With PBEsol+D3, we obtain for MgCdSSe (#156) (biaxial ε_∥ = -0.5%, (0001) plane) an average volume per atom of 25 A^3/atom.
Calculations on BiO₂ (#15) (uniaxial strain ε = +1% along [001]) with TM yield an average volume per atom of 14 A^3/atom. In the lab, unstrained BiO2 (C2/c) shows a volume of 13.98 Å³/atom (diffraction).